Simulation summary

Crystal	Space group	System	Method	Remark	Result	measured
FeCdIn8	C222	-	SevenNet-l3i5 (machine-learned potential)	doubtful: it relaxed to a cell whose proportions differ from the given one's by over 8%; without LO-TO splitting	top optical phonon 158 cm-1	-
spinel CdAl2O4	Fd-3m	-	MACE-MPA-0+D3(BJ) (machine-learned potential)	-	energy of formation -2.64 eV/atom	formation enthalpy = -1917 kJ/mol, or -2.838 eV/atom (298 K, Kubaschewski's thermochemical tables)
InAlSe3	No. 12	-	MACE-MPA-0 (machine-learned potential)	-	energy of formation -0.61 eV/atom	-
Si4Ge3	No. 12	-	WC+SOC	-	calculated band gap 0.00 eV	-
GeSiO4	No. 150	ordered P321 structure with 25% unlike-atom pairs	rigid-ion Morse (force field)	doubtful	energy relative to the P63 order 12.71 meV/atom	-
TiPt2S2Se4	-	sheet	r²SCAN	-	lattice constant a 3.606 Å; lattice constant b 18.26 Å; mean distance to the nearest neighbour 2.441 Å; height between the outermost atoms 3.137 Å; shortest distance from Se to its first shell of neighbours 2.471 Å; longest distance from Se to its first shell of neighbours 2.656 Å	-
MoSTe	R3m	-	r2SCAN+rVV10	-	volume 21.3 Å³/atom	-
ReRu9	No. 187	+1% biaxial strain parallel to (0001)	GFN1-xTB (tight binding)	-	volume 14.5 Å³/atom	-
W2Se3Te	No. 26	-	optB88-vdW	-	hole mass (harmonic mean over directions) 0.902 m_e	-
NbN	Fm-3m	on the lattice of ZrN	r²SCAN	-	density of states within about 0.2 eV of the Fermi level 0.517 states/eV per atom	-
CdHgSnSe4	No. 82	-	PBE0	-	calculated smallest direct gap 1.793 eV	-
V2STe2	No. 156	-	HSE06	-	calculated band gap 0.00 eV	-